Calculated properties

PBEsol predicts that orthorhombic MnFe2Ni3 (No. 47) (-2.4% biaxial strain parallel to (100)) has an atomic volume of 10.4 A^3/atom.
PET-OMAD-S (machine-learned potential) gives tetragonal SnHgSe2 (No. 115) a formation energy from the elements of -0.15 eV/atom.
PBEsol gives monoclinic Hf2NbTiSi4 (No. 6) an average nearest-neighbor distance at the 7-coordinate Nb site of 2.691 Å.
PBEsol gives cubic aluminum arsenide (external pressure of 3 GPa) a unit-cell edge length a of 5.613 Å, a density of 3.828 g/cm^3 and an avg. NN distance r_NN of 2.430 Å. When AlAs (F-43m) at ambient pressure is measured, the density is 3.7 g/cm³. When AlAs (zincblende, F-43m) at ambient pressure is measured, a = 5.661 Å (298 K).
PBEsol gives Hf3TiN4 (Pm-3m) a density of states N(E) averaged over approximately E_F ± 0.2 eV of 0.372 states/eV per atom.
PET-OMAD-S (machine-learned potential) predicts that tetragonal NiGaZn2 (No. 123) (+1% biaxial strain parallel to (001)) has an atomic volume of 13.7 A^3/atom.
PET-OMAD-S (machine-learned potential) predicts that rock-salt lanthanum arsenide has an atomic volume of 28.9 A^3/atom. Measurements on it find a volume of 28.72 Å³/atom (diffraction).
rVV10 gives hexagonal ThCo2 (No. 191) a formation energy from the elements of -0.26 eV/atom.
PBEsol gives orthorhombic OsC2 (No. 59) (remark: doubtful: it includes the strain energy of another functional's geometry) a formation energy from the elements of 0.99 eV/atom.
PBE gives orthorhombic ordered PbS0.5Se0.5 (No. 25) a formation energy from the elements of -0.55 eV/atom.
HSE06@PBE gives cubic sodium tungstate (external pressure of 10 GPa) a calculated minimum vertical band gap of 6.989 eV.
PBE predicts that alpha-lanthanum dicarbide (external pressure of 4 GPa) has a basal-plane ρλ of 14.18 10⁻¹⁶ Ω m² and a product of resistivity and electron mean free path along the c direction of 9.614 10⁻¹⁶ Ω m².
CHGNet 0.3.0 (machine-learned potential) gives stishovite (SiO2) (P42/mnm) an atomic volume of 8.0 A^3/atom. Experimentally, it has a volume of 7.75 Å³/atom (diffraction).
r2SCAN gives trigonal InGaAsCl (No. 156) (remark: doubtful: it includes the strain energy of another functional's geometry) a formation energy from the elements of -0.25 eV/atom.
PBEsol predicts that simple cubic antimony has a bulk modulus of 63 GPa. Measurements on Sb (R-3m) find a bulk modulus of 38.3 GPa (298 K, isothermal).
PET-MAD-S 1.6 (machine-learned potential) gives tetragonal Cs4TiSnCl12 (No. 123) a bulk modulus of 11 GPa.
LDA predicts that w-aluminum nitride (-1.6% uniaxial strain parallel to [0001]) (remark: without LO-TO splitting) has a highest phonon wavenumber at q = 0 (without LO–TO splitting) of 741 cm⁻¹. Measurements on AlN (F-43m) find a highest zone-centre phonon of 646 cm⁻¹ (film, infrared spectroscopic ellipsometry).
PBE gives trigonal Mg3CdZn2Te6 (No. 156) an elastic constant C13 of 23.38 GPa, an elastic constant C33 of 66.11 GPa, an elastic constant C44 of 12.25 GPa, a Voigt-Reuss-Hill Poisson ratio ν_VRH of 0.324, a longitudinal wave velocity of the polycrystalline aggregate of 3.522 km/s and a transverse acoustic velocity v_T in polycrystalline form of 1.798 km/s.
PET-OMat-S (machine-learned potential) gives rhombohedral InB4N4P (No. 160) (remark: without LO-TO splitting) a highest phonon wavenumber at q = 0 (without LO–TO splitting) of 1265 cm⁻¹.
MACE-MPA-0 (machine-learned potential) predicts that monoclinic Sc4TiN4P (No. 8) has a Hill shear modulus of 104.7 GPa and an isotropic Young's modulus in the Voigt–Reuss–Hill (VRH) scheme of 248.6 GPa.
PBE gives RuNbO4 (P21/c) (remark: doubtful: it includes the strain energy of another functional's geometry) a formation energy from the elements of -1.76 eV/atom.
r2SCAN gives Sn2Si3 (Cm) (-2% biaxial strain in the (001) plane) an atomic volume of 24.7 A^3/atom.
LDA predicts that monoclinic AgCuAl3 (No. 10) (+1% uniaxial strain parallel to [100]) has a density of states N(E) averaged over approximately E_F ± 0.2 eV of 0.270 states/eV per atom.
PBE predicts that monoclinic zirconium germanate (No. 13) (constrained to the ZrSiO4 lattice) has a calculated band gap of 3.62 eV.